{"formula": "TiNbCN", "sg": "P3m1", "xc": "PBEsol", "density of states within about 0.2 eV of the Fermi energy [states/eV per atom]": 0.447, "average band velocity magnitude at EF [10⁵ m/s]": 3.284, "polycrystalline shear modulus in the Voigt-Reuss-Hill approximation [GPa]": 167.2, "E_Hill [GPa]": 418.5, "elastic constant C11 [GPa]": 499.0, "elastic constant C12 [GPa]": 124.4, "expt.": "TiNbCN (alloy, Fm-3m): Young's modulus 460 GPa (sound velocity)"}
{"formula": "NbO", "sg": "Pm-3m", "case": "pressurized to 3 GPa", "xc": "PET-OMAD-S (machine-learned potential)", "polycrystalline shear modulus in the Voigt-Reuss-Hill approximation [GPa]": 121.2, "E_Hill [GPa]": 313.2, "elastic constant C11 [GPa]": 503.9, "elastic constant C12 [GPa]": 123.8, "elastic constant C44 [GPa]": 89.01, "Poisson's ratio (Hill)": 0.292}